First-principles data

## AlScGaInO6 in R3, under uniaxial strain of +0.5% in the [0001] direction
DFT-PBEsol results
average transverse strain: -0.120 %

## ZrNb2SiO8 in Pmm2
PET-OMat-S (machine-learned potential) results
remark: without LO-TO splitting
highest optical phonon frequency at Γ: 669 cm⁻¹

## iridium
CHGNet 0.3.0 (machine-learned potential) results
incompressibility: 351 GPa
observed: bulk modulus = 355 GPa (fcc, 300 K)

## GaAlPN in Pmm2
DFT-PBEsol results
Debye characteristic temperature from elastic data: 544.6 K

## scandium aluminate in Cm
DFT-PBE results
mass per unit volume: 3.604 g/cm³
avg. NN distance rNN: 1.903 Å
cell parameter a: 11.86 Å
length of lattice vector b: 3.058 Å
lattice constant c: 6.372 Å
β angle of the conventional unit cell: 107.0 degrees
observed: ScAlO3 (perovskite, Pnma): density = 4.28 g/cm³

## W3NbSe5Te3 in Cm, +3% equibiaxial strain in (100)
PBE+D3(BJ) results
cell parameter a: 26.32 Å
length of lattice vector b: 3.501 Å
lattice constant c: 6.063 Å
mass per unit volume: 8.688 g/cm³
avg. NN distance rNN: 2.606 Å
distance from tellurium to the closest atom in its first coordination shell: 2.724 Å

## rock-salt sodium bromide, -3.6% (001) biaxial strain, out-of-plane dimension fixed
GW (G0W0@PBE) results
calculated band gap: 6.96 eV
observed: unstrained NaBr (rock-salt, Fm-3m): band gap = 7.5 eV (approximate)

## holmium diboride in P6/mmm, +1% equibiaxial strain in (0001)
DFT-r2SCAN results
total magnetic moment per atom: 1.33 Bohr magnetons per atom
observed: HoB2 (P6/mmm): net moment = 3 μB/atom (in a field of 5 T, at 2 K, by magnetisation, on a single crystal)

## Hf2ZrC3 in Fmmm
LAK results
DOS within ~0.4 eV of EF: 0.109 states/eV per atom

## ordered ZnS0.8Te0.2 in I-4m2
DFT-HSE06 results
calculated Eg^dir: 2.305 eV

## MnNi4GeO8 in F-43m
DFT-r2SCAN results
largest atomic spin magnetic moment: 3.480 μ_B

## SnSi5C6 in P3m1, under uniaxial strain of -3% in the [1-100] direction
HSE06@PBE results
calculated band gap: 1.04 eV

## ordered TiSi0.5Ge0.5 in C2/m, -1% equibiaxial strain in (001)
DFT-PBE results
remark: doubtful
average Fermi velocity: 3.719 10⁵ m/s

## In6SbAs2P3 in P31m, +2% equibiaxial strain in (0001)
DFT-PBE results
remark: without LO-TO splitting
highest optical phonon frequency at Γ: 283 cm⁻¹

## GeCrTe3, 2D sheet
DFT-PBE results
electron affinity χ: 4.56 eV

## KTaO2S in P4/mmm, at 15 GPa
DFT-PBE results
mean atomic volume: 14.7 A^3/atom

## BeCd2S2Se in Imm2
DFT-PBE results
mass per unit volume: 4.573 g/cm³
avg. NN distance rNN: 2.394 Å
cell parameter a: 3.905 Å
length of lattice vector b: 3.967 Å
lattice constant c: 17.67 Å
average distance from the Be site to its 4 nearest neighbors: 2.262 Å

## tin monosulfide in Pnma, -1.5% equibiaxial strain in (100)
DFT-PBEsol results
distance from S to its farthest first-shell neighbor: 2.674 Å
ε⊥ (normal to the (100) plane): 0.937 %

## HfZr2Se6 in P-3m1
DFT-r2SCAN results
remark: doubtful
DOS within ~0.2 eV of EF: 0.159 states/eV per atom

## delta2-molybdenum mononitride, under uniaxial strain of +0.5% in the [0001] direction
DFT-r2SCAN results
DOS within ~0.2 eV of EF: 0.816 states/eV per atom
average Fermi velocity: 3.562 10⁵ m/s

## SiGe3N4O2 in P1, +1.6% uniaxial strain along [010]
PBE+D3(BJ) results
me*: 0.38 m0

## V4SrCs2O12 in P4/mmm
PBE+U results
total magnetic moment per atom: 0.00 Bohr magnetons per atom

## Ge4TiSnO8 in P2/m, cell parameters taken from Ge4HfSnO8
DFT-r2SCAN results
calculated Eg^dir: 1.098 eV

## NbErC2 in R-3m
DFT-PBEsol results
formation energy: -0.47 eV per atom